Calculated properties

Calculations on GeKRbSe2Te in C2/m, monoclinic with r2SCAN+rVV10 yield a cell volume per atom of 35.0 Å^3/atom. Calculations on C14H12N2O5S in P21, monoclinic with r2SCAN+rVV10 yield a cell volume per atom of 9.6 Å^3/atom. With r²SCAN, we obtain for Rh5UZn2 in I4/mmm, tetragonal a cell volume per atom of 14.6 Å^3/atom. As measured, Cr6F2O32Pb10Si2Zn (P-1) has a volume of 14.85 Å³/atom (diffraction). With r²SCAN, we obtain for hemihedrite (Cr6F2O32Pb10Si2Zn) a cell volume per atom of 14.9 Å^3/atom. Calculations on Ta3Rh4In in Pmma with r²SCAN yield a cell volume per atom of 15.8 Å^3/atom. Calculations on Br6CaCsTl in P312, trigonal with r2SCAN+rVV10 yield a cell volume per atom of 40.4 Å^3/atom. With r2SCAN+rVV10, we obtain for Rb2SeI2Br4 in I4/m a cell volume per atom of 34.9 Å^3/atom. Calculations on MgMnO6V2 in C2/c, monoclinic with r2SCAN+U yield a cell volume per atom of 11.5 Å^3/atom. Calculations on CaCl5RbZn in C2/c, monoclinic with r2SCAN+rVV10 yield a cell volume per atom of 29.1 Å^3/atom. With r²SCAN, we obtain for CrRu5Sc6 in Cmmm, orthorhombic a cell volume per atom of 16.7 Å^3/atom. Calculations on Hf2TaTe6 in C2/m with r2SCAN+rVV10 yield a cell volume per atom of 30.1 Å^3/atom. With r²SCAN, we obtain for Au5Fe in C2/m, monoclinic a cell volume per atom of 16.9 Å^3/atom. As measured, IrSiTa (Pnma) has a volume of 14.64 Å³/atom (diffraction). With r²SCAN, we obtain for IrSiTa in Pnma, orthorhombic a cell volume per atom of 14.7 Å^3/atom. Experiment gives BO3Y (Cmcm) a volume of 10.89 Å³/atom (diffraction). Calculations on BO3Y in Ama2, orthorhombic with r²SCAN yield a cell volume per atom of 11.8 Å^3/atom. With r2SCAN+rVV10, we obtain for Ruddlesden–Popper Ba3Hf2S7 in I4/mmm, tetragonal a cell volume per atom of 26.1 Å^3/atom. With r2SCAN+rVV10, we obtain for AuPbRbS2 in Cmme, orthorhombic a cell volume per atom of 29.9 Å^3/atom. Calculations on Ni2Pt3 in R-3m with r²SCAN yield a cell volume per atom of 13.8 Å^3/atom. With r²SCAN, we obtain for In4MgSr in Immm, orthorhombic a cell volume per atom of 27.7 Å^3/atom. Calculations on ClH2STl in Pmma, orthorhombic with r2SCAN+rVV10 yield a cell volume per atom of 22.9 Å^3/atom. Calculations on CeFeGe3 in I4mm, tetragonal with r²SCAN yield a cell volume per atom of 18.6 Å^3/atom. In experiments on C16H8Br4I3S12 (P-1), the volume is 18.14 Å³/atom (293 K, diffraction). Calculations on C16H8Br4I3S12 in P-1, triclinic with r2SCAN+rVV10 yield a cell volume per atom of 17.6 Å^3/atom. With r2SCAN+U, we obtain for Cr2MgO10P2 in P1, triclinic a cell volume per atom of 11.0 Å^3/atom. Calculations on BiPd6Se2 in I4mm, tetragonal with r²SCAN yield a cell volume per atom of 18.5 Å^3/atom. With r²SCAN, we obtain for Sr6Mg5In in Cmmm a cell volume per atom of 36.1 Å^3/atom. Calculations on Ca2BiSnO6 in R3 with r²SCAN yield a cell volume per atom of 13.9 Å^3/atom. With r²SCAN, we obtain for As3Ba2GePt4 in P-4m2, tetragonal a cell volume per atom of 21.0 Å^3/atom. Calculations on Mn9O32P8 in P-1, triclinic with r2SCAN+U yield a cell volume per atom of 12.9 Å^3/atom. Calculations on O8Se2TlV in C2/m, monoclinic with r²SCAN yield a cell volume per atom of 15.7 Å^3/atom. Calculations on Fe2HoSi2 in I4/mmm, tetragonal with r²SCAN yield a cell volume per atom of 15.4 Å^3/atom. With r2SCAN+rVV10, we obtain for BaAg2SiTeSe3 in P1 a cell volume per atom of 27.1 Å^3/atom. Calculations on KNa2LiBr4 in Cmcm with r2SCAN+rVV10 yield a cell volume per atom of 27.3 Å^3/atom. Calculations on C7H10Cl2F6N3O4P3 in P21, monoclinic with r2SCAN+rVV10 yield a cell volume per atom of 11.0 Å^3/atom.